1. BiScO3 (P4mm): PW91 calculated lowest direct bandgap 2.220 eV
2. zinc-blende indium phosphide, -2% [111] uniaxial strain: DFT-HSE06 calculated lowest direct bandgap 1.226 eV [expt.: unstrained InP (cubic (-43m), F-43m): band gap = 1.35 eV]
3. orthorhombic MgSiN2 (Pna21): HSE03 calculated lowest direct bandgap 5.707 eV [expt.: MgSiN2 (Pna21): smallest direct gap = 6.35 eV (film, optical transmittance)]
4. GeBiSbS4, atomically thin sheet: PW91 calculated lowest direct bandgap 1.181 eV
5. Cs6AuCuO2 (P-6m2, #187): LAK calculated lowest direct bandgap 1.791 eV
6. SrC2 (C2/c), on the lattice of CaC2: DFT-HSE06 calculated lowest direct bandgap 3.112 eV
7. zinc-blende aluminum antimonide: LAK calculated lowest direct bandgap 1.905 eV [expt.: smallest direct gap = 2.22 eV]
8. Na2ZnSiO4 (sodium zinc orthosilicate) (C2221, #20): LAK calculated lowest direct bandgap 4.041 eV